Simulation summary

Within PBEsol, monoclinic Hg₆Sn₂Se₇Te in Pm is found to have a volumetric mass density of 9.137 g/cm^3, a mean nearest-neighbor separation of 2.826 Å, a unit cell dimension a of 9.978 Å, a b-axis length of 4.103 Å, a c-axis lattice parameter of 9.998 Å and a conventional-cell β of 109.7 °. cubic FeNi₂O₄ in Fd-3m (under biaxial strain of +1% in the (001) plane) was studied in PBEsol (remark: doubtful), where its computed band gap equals 0.0 eV. orthorhombic ordered Zr₀.₅Ti₀.₅Si₂ in Pmmn (under biaxial strain of +2% in the (010) plane) was studied in LDA, where its near-Fermi-level density of states (DOS, window half-width ≈ 0.4 eV) equals 0.280 states/eV per atom, its ΔE vs. the undeformed cell equals 9.455 meV atom⁻¹ and its mean in-plane normal stress in the tension-positive convention equals 4.986 GPa. Within LDA, Ga3As2Bi in I-4m2 is found to have a cell volume per atom of 25 Å³ per atom. rhombohedral Zn₆S₄TeSe in R3 was studied in PBE+D3, where its cell volume per atom equals 22 Å³ per atom. A15 Mo₃Pt in Pm-3n was studied in PBE, where its cell volume per atom equals 16 Å³ per atom. In experiments on it, the volume is 15.50 Å³/atom (diffraction). hexagonal GaAs in P6₃mc (fixed InAs cell) was studied in PBEsol (remark: doubtful), where its Poisson's ratio (Hill) equals 0.043. Measurements on unstrained GaAs (sphalerite, F-43m) find a Poisson's ratio of 0.29. Within LDA, cubic PtInAl in F-43m (+3.6% (001) biaxial strain, out-of-plane dimension fixed) is found to have a lowest optical-branch frequency at the BZ center (negative for an imaginary mode) of 137.3 cm^-1.